* CdMgCs4Se4 [I222, orthorhombic]: HSE06 calculated energy band gap 3.17 eV
* IrTeBr [R3m, rhombohedral]: HSE06 calculated energy band gap 2.02 eV
* BaZrF6 [R-3m]: HSE06 calculated energy band gap 8.79 eV
* PbAs2O6 [P-31m, trigonal]: HSE06 calculated energy band gap 4.03 eV
* GaScRb2F6 [Fm-3m, cubic]: TASK calculated energy band gap 5.21 eV
* SnTlF3 [R3m, rhombohedral]: HSE06 calculated energy band gap 3.20 eV
* VTlF6 [R-3, rhombohedral]: HSE06 calculated energy band gap 3.08 eV
* NaLi2NbO4 [Pmn21]: HSE06 calculated energy band gap 6.53 eV
* Cs2CP2 [C2/m, monoclinic]: r²SCAN calculated energy band gap 1.77 eV
* PbLi4O4 [P-43m, cubic]: HSE06 calculated energy band gap 3.07 eV
* CdKAs [P63/mmc, hexagonal]: HSE06 calculated energy band gap 0.55 eV
* ZrEr2S5 [Pnma, orthorhombic]: GW (G0W0 from r²SCAN) (remark: 4f levels left out) calculated energy band gap 2.39 eV
* Sr4Co2Fe2O11 [Fmmm]: r²SCAN+U calculated energy band gap 0.29 eV
* Cd3Zn3B4O12 [R3, rhombohedral]: r²SCANh calculated energy band gap 3.55 eV
* SnF4 [I41/amd]: r²SCAN+rVV10 calculated energy band gap 4.40 eV
* Zn3Te2I2 [Fmm2, orthorhombic]: HSE06 calculated energy band gap 2.51 eV
* delta-HfN: r²SCAN calculated energy band gap 0.00 eV; vs expt.: band gap = 0 eV (a metal, no gap)
* Cs5I4Br [R-3m, rhombohedral]: DD-RSH-CAM with spin-orbit coupling calculated energy band gap 6.21 eV
* Li4VO4Cl [P21]: HSE06 calculated energy band gap 5.42 eV
* Ni3Sm2Ge [R-3m, rhombohedral]: PBE (remark: 4f levels left out) calculated energy band gap 0.00 eV
* LuAsO3 [R-3, rhombohedral]: DD-r²SCANH with spin-orbit coupling calculated energy band gap 5.72 eV
* NaKSi2 [C2/c, monoclinic]: HSE06 calculated energy band gap 1.64 eV
* OsTc2C [P-6m2, hexagonal]: r²SCAN calculated energy band gap 0.00 eV
* CoCuKSe2 [Cccm, orthorhombic]: r²SCAN calculated energy band gap 0.59 eV
* NaBS2O8 [P222, orthorhombic]: GW (G0W0 from r²SCAN) calculated energy band gap 10.01 eV
* Sr2Ge3O8 [C2/m]: HSE06 calculated energy band gap 4.70 eV
* VF3 [Pnma, orthorhombic]: r²SCAN+U+rVV10 calculated energy band gap 1.16 eV
* ThBaO3 [Pnma, orthorhombic]: r²SCAN calculated energy band gap 4.71 eV
* BeLu2O4 [P21, monoclinic]: r²SCAN calculated energy band gap 5.09 eV
* Ag2CaC2O6 [R-3, rhombohedral]: HSE06 calculated energy band gap 3.29 eV
* Li5NaO3 [R-3m, rhombohedral]: HSE06 calculated energy band gap 1.47 eV
* NbCl2F2 [Immm]: r²SCAN+rVV10 calculated energy band gap 2.00 eV